Calculated properties

[PBEsol] fct PtFe: DOS near EF (about ±0.2 eV) = 0.644 states/eV per atom, average Fermi velocity = 5.069 10⁵ m/s, spin polarization near EF = -35.52 %, max. atomic spin moment ms = 2.851 μB [experimental value: ordered moment = 2.8 μB (for Fe, by neutron diffraction, on a bulk sample)]
[PBE] D022 VNi3 (I4/mmm, No. 139): DOS near EF (about ±0.2 eV) = 0.699 states/eV per atom, average Fermi velocity = 2.631 10⁵ m/s, direction-averaged ωp = 3.744 eV, Drude ħω_p (ab-plane component) = 3.801 eV, intraband plasma frequency ωp (E ∥ c) = 3.628 eV, ρ × λ (directional average) = 12.05 10⁻¹⁶ Ω m²
[PBE] Hf4TiCN4 (R3m, No. 160), -4.5% biaxial strain in the (0001) plane, other dimensions held: DOS near EF (about ±0.2 eV) = 0.272 states/eV per atom
[PBE] YCd3 (Fm-3m, No. 225): DOS near EF (about ±0.2 eV) = 0.341 states/eV per atom, average Fermi velocity = 8.185 10⁵ m/s, direction-averaged ωp = 5.168 eV, ρ × λ (directional average) = 15.49 10⁻¹⁶ Ω m²
[PBEsol] Cr3Pb (Pm-3n), on the lattice of Cr3Ga: DOS near EF (about ±0.2 eV) = 0.851 states/eV per atom, max. atomic spin moment ms = 0.000 μB
[SCAN] HfZr2MoN4 (C2/m, No. 12): DOS near EF (about ±0.2 eV) = 0.169 states/eV per atom
[PBE] Ta2NbMoC4 (R3m, No. 160): DOS near EF (about ±0.2 eV) = 0.396 states/eV per atom
[PBEsol] V5CN4 (R-3m), +2% biaxial strain in the (11-20) plane, other dimensions held: DOS near EF (about ±0.2 eV) = 0.770 states/eV per atom, E(ε) − E(0) = 16.21 meV/atom, average in-plane stress (tensile positive) = 14.40 GPa